Simulation summary

Within MS2, AsLi$_2$Na (Fm$\bar{3}$m) is found to have a hole mass (harmonic mean over directions) of 0.323 m_e.
ordered RbLiMg$_{0.5}$Zn$_{0.5}$Se$_2$ (C222) was studied in mBEEF (remark: doubtful), where its hole mass (harmonic mean over directions) equals 1.250 m_e.
PbSSe$_3$Zn$_3$ (Cm) was studied in DFT (PBEsol), where its hole mass (harmonic mean over directions) equals 0.658 m_e, its shear modulus (Hill average) equals 14.95 GPa, its Young's modulus (Hill average) equals 40.05 GPa, its Poisson's ratio (Hill average) equals 0.340 and its longitudinal speed of sound in a polycrystal equals 3.248 km/s.
LiHfPdAl (F-43m) was studied in r2SCAN meta-GGA, where its hole mass (harmonic mean over directions) equals 0.597 m_e.
BaPb$_2$S$_3$ (Immm) was studied in BLYP (remark: doubtful), where its hole mass (harmonic mean over directions) equals 0.341 m_e.
ordered SiS$_{0.5}$Se$_{1.5}$ (C2) was studied in r2SCAN meta-GGA, where its hole mass (harmonic mean over directions) equals 1.020 m_e.
Within r2SCAN meta-GGA, ordered Ba$_{0.25}$Sr$_{0.5}$Ca$_{0.25}$Se (P2/m) is found to have a hole mass (harmonic mean over directions) of 0.474 m_e.
Within MS0, LaMnNbO6 (P312) is found to have a hole mass (harmonic mean over directions) of 2.129 m_e and a largest spin moment on one atom of 2.723 μB.
Within DFT-LDA, AsMg$_4$N$_6$P (Cm) is found to have a hole mass (harmonic mean over directions) of 1.311 m_e and an energy of mixing from Mg2PN3 and Mg2AsN3 in the Cmc21 structure of 7.163 meV/atom.
Within HSE06 hybrid DFT, ordered Cd$_{0.25}$Hg$_{0.75}$S$_{0.75}$Te$_{0.25}$ (R3m) is found to have a hole mass (harmonic mean over directions) of 0.136 m_e.
AgCaSb (P6$_3$mc) was studied in LAK, where its hole mass (harmonic mean over directions) equals 0.206 m_e. In the lab, AgCaSb (Pnma) shows a hole mass of 0.5 m_e (polycrystal, 323 K, Seebeck and Hall data).
S$_2$Sb$_2$Te (R3m) was studied in TM, where its hole mass (harmonic mean over directions) equals 0.252 m_e.